zinc-blende aluminium antimonide, (110) facet, 15.4 Å film
functional: HSE06@PBE
IP: 5.13 eV
experimental value: ionisation energy = 5.22 eV (single crystal, (110) face, 2e+17 carriers per cm³, 300 K, p-type, photoemission threshold)

alpha-SnO in P4/nmm
functional: DFT-LDA
remark: doubtful: it includes the strain energy of another functional's geometry
heat of formation: -1.38 eV/atom
experimental value: formation enthalpy = -285.8 kJ/mol (298 K, Barin thermochemical tables)

wurtzite aluminium nitride in P63mc, #186, neutral vacancy on the N sublattice, under +2.4% of biaxial strain in the (0001) plane, 48-atom cell, N-rich
functional: PBE+D3(BJ)
remark: doubtful: it includes the strain energy of another functional's geometry
E_form: 6.23 eV

1T-hafnium(IV) selenide, 2D sheet, 3 layers
functional: DFT-LDA
conduction band minimum below the vacuum level: 5.39 eV

CoAl3 in R-3m, #166
functional: EAM (force field)
K0: 79 GPa

Na3Ag2Cl5 in C2/m, #12, (100) facet, 11.5 Å film
functional: GGA-PBE
IP: 6.78 eV

monoclinic tantalum(IV) telluride in C2/m, #12, 2D sheet, 1 layer
functional: rev-vdW-DF2
heat of formation: -0.24 eV/atom

ScTaB2 in Pmn21, #31
functional: PET-OMAD-S (machine-learned potential)
K0: 182 GPa

Ti2SeS2Te in P3m1
functional: DFT-LDA
density of states N(E) averaged over approximately EF ± 0.4 eV: 0.618 states/eV per atom
mixing energy relative to Ti2Se3Te and Ti2S3Te in the P3m1 structure: -11.10 meV atom⁻¹

TiSi2-type titanium digermanide, (100) facet, 7.6 Å film
functional: GGA-PBEsol
remark: doubtful: it includes the strain energy of another functional's geometry
surface energy σ: 1.76 J/m^2

In4AlP3As2 in R3m, (11-20) surface, 8.3 Å film
functional: HSE03
calculated band-gap energy: 1.74 eV

SrMn2O4 in C2/c, #15, Fe atom occupying a Mn lattice site (site 1 of 2), 1 in 8
functional: GGA-PBE
net spin magnetization integrated over the cell: 1 μ_B
highest spin magnetic moment among all atomic sites: 2.967 μ_B